DFT results

Compound  Space group  System  Method  Remark  Result  measured
Y₂NOCl  P3m1  -  SevenNet-l3i5 (machine-learned potential)  -  Hill shear modulus 30.39 GPa; Young's modulus E in the Hill approximation 80.82 GPa; elastic tensor component C11 151.4 GPa; elastic tensor component C12 84.66 GPa; elastic tensor component C13 38.80 GPa; elastic tensor component C33 110.4 GPa  -
cadmium zinc selenide (CdZn₄Se₅)  I4/mmm  -  r²SCAN  -  density 6.456 g/cc; ⟨dNN⟩ 2.626 Å; lattice parameter a 3.833 Å; cell parameter along the c axis 26.91 Å; ⟨d⟩ from the Cd site to its 6 NNs 2.751 Å  -
C₇H₉NO₂S  P1  under an applied pressure of 3 GPa  HSE06+D3  -  V/N 8 A^3/atom  C7H9NO2S (P1) at ambient pressure: volume 10.14 Å³/atom (295 K, diffraction)
SiGeO4  Cmmm  -  PBEsol  -  CBM effective mass 0.34 m₀  -
zirconium iron antimonide (Zr₆FeSb₂)  P-62m  -  HSE06  -  electronic density of states near the Fermi level (within about 0.2 eV) 0.569 states/eV per atom  -
intermetallic YPtSn  F-43m  -  r²SCAN  without LO-TO splitting  highest optical phonon frequency at Γ 175 1/cm  -
molybdenum indium oxide (MoInO₄)  P-3m1  -  mBEEF  -  calculated smallest valence-to-conduction band gap at the same k-point 3.967 eV  -
intermetallic Ta₂Co₂Ag  P4/mbm  -  LDA (VWN)  -  electronic density of states near the Fermi level (within about 0.2 eV) 0.783 states/eV per atom  -
thallium tin iodide (Tl₂SnI₆)  Fm-3m  -  PBEsol  -  lowest q = 0 optical phonon frequency ν_opt (minus sign if imaginary) -37.27 1/cm  -
intermetallic Zr₃Mo₅  Im-3m  -  SevenNet-l3i5 (machine-learned potential)  -  bulk elastic modulus 180 GPa  -
Ni9ZnBi2  P4/mmm  -  PBEsol  -  elastic tensor component C13 143.5 GPa; elastic tensor component C33 225.6 GPa; elastic tensor component C44 88.47 GPa; largest single-site spin moment (m_max) 0.219 μB; isotropic Poisson ratio (VRH) 0.322; polycrystalline longitudinal elastic wave velocity vl 4.900 km s⁻¹  -
InGa₃P₂Sb₂  I-4m2  -  HSE06  doubtful: it includes the strain energy of another functional's geometry  relative energy E_rel (reference: Cmm2 ordering) 13.70 meV per atom  -